Cu<sub>3</sub>SmBa<sub>2</sub>O<sub>7</sub> in Pmmm, #47 was studied in HSEsol, where its computed E<sub>g</sub> equals 0.0 eV.
Zn<sub>4</sub>Sb<sub>2</sub>S in P4/mmm, #123 was studied in GGA-PBE, where its computed E<sub>g</sub> equals 0.0 eV.
BN in P-6m2, #187 (at 0.5 GPa) was studied in GFN1-xTB (tight binding), where its computed E<sub>g</sub> equals 3.9 eV. Experiment gives BN (P-6m2) at ambient pressure an optical gap of 6.04 eV (deep-UV cryogenic micro-photoluminescence of the exciton).
HgCdMg<sub>2</sub>Te<sub>4</sub> in Cm, #8 (-1.5% biaxial strain in the (001) plane) was studied in PBEsol+D3(BJ), where its computed E<sub>g</sub> equals 1.0 eV.
ZnSe in P6<sub>3</sub>mc, #186 (on the lattice of ZnS) was studied in PBE+SOC, where its computed E<sub>g</sub> equals 2.0 eV. When unstrained ZnSe (wurtzite, P63mc) is measured, the band gap is 2.8 eV (300 K, direct).
Within rSCAN, Si<sub>4</sub>CGe<sub>3</sub> in Amm2, #38 is found to have a computed E<sub>g</sub> of 0.0 eV.
Within LAK, TiPbO<sub>3</sub> in I4/mcm, #140 is found to have a computed E<sub>g</sub> of 2.1 eV.
Within GGA-PBE, TiHfPb<sub>2</sub>O<sub>6</sub> in Fm-3m, #225 is found to have a computed E<sub>g</sub> of 2.4 eV.
Within GGA-PBE, VTiCr<sub>4</sub>C<sub>4</sub> in C2/m, #12 is found to have a computed E<sub>g</sub> of 0.0 eV.
CdI2-type HfS<sub>2</sub> (-1.2% biaxial strain in the (0001) plane) was studied in revPBE, where its computed E<sub>g</sub> equals 0.8 eV. When unstrained HfS2 (1T octahedral layered, P-3m1) is measured, the band gap is 1.96 eV.
AgNaCl<sub>2</sub> in P3m1, #156 was studied in PBE0, where its computed E<sub>g</sub> equals 4.3 eV.
GeSi3O8 in Immm (at 8 GPa) was studied in GW (G₀W₀@PBE), where its computed E<sub>g</sub> equals 7.0 eV.
AlGa<sub>3</sub>N<sub>4</sub> in P-43m, #215 (-1% uniaxial strain along [111]) was studied in HSE06@PBE, where its computed E<sub>g</sub> equals 3.4 eV. When AlGa3N4 (alloy, P63mc) is measured, the band gap is 3.95 eV (film, 106 nm, 300 K, spectroscopic ellipsometry).
Within PW91, InF3 in Pm-3m (-3% biaxial strain in the (110) plane) is found to have a computed E<sub>g</sub> of 3.7 eV. In experiments on unstrained InF3 (R-3c), the band gap is 8.2 eV.
Al<sub>2</sub>CeO<sub>6</sub>Pb in R32, #155 (under biaxial strain of -3.6% in the (0001) plane) was studied in GGA-PBE, where its computed E<sub>g</sub> equals 0.3 eV.
Within HSE, SiGe<sub>5</sub>P<sub>8</sub> in Pm, #6 is found to have a computed E<sub>g</sub> of 0.4 eV.
AsSb<sub>3</sub>Se<sub>3</sub>Te<sub>3</sub> in R3m, #160 was studied in PBE+D3(BJ) (remark: doubtful: the gap is so narrow that the bands may be crossed or inverted), where its computed E<sub>g</sub> equals 0.1 eV.
Within HSE06@PBE, Mg3SeTe2 in Imm2 (+2.25% biaxial strain in the (010) plane, other dimensions held) is found to have a computed E<sub>g</sub> of 2.8 eV.
Within GGA-PBE, NiCoIrSi<sub>6</sub> in P3m1, #156 (at 4.5 GPa) is found to have a computed E<sub>g</sub> of 0.0 eV.
Within GLLB-SC, ScGe<sub>2</sub>SbTe<sub>5</sub> in P3m1, #156 (-3% biaxial strain in the (0001) plane) is found to have a computed E<sub>g</sub> of 0.4 eV.
Within r²SCAN, 4H-Ge in P6<sub>3</sub>/mmc, #194 is found to have a computed E<sub>g</sub> of 0.3 eV.
MgGeN<sub>2</sub> in P3m1, #156 (+1.5% uniaxial strain along [0001]) was studied in GW (G₀W₀@PBE), where its computed E<sub>g</sub> equals 1.3 eV. Experiment gives MgGeN2 (Pna21) a band gap of 4.28 eV (film, optical transmittance).
A 2D slab of TiSSe was studied in GGA-PBEsol, where its computed E<sub>g</sub> equals 0.4 eV.
NbTi<sub>2</sub>Hf<sub>2</sub>N<sub>5</sub> in Cm, #8 (+2% uniaxial strain along [001]) was studied in GGA-PBE, where its computed E<sub>g</sub> equals 0.0 eV.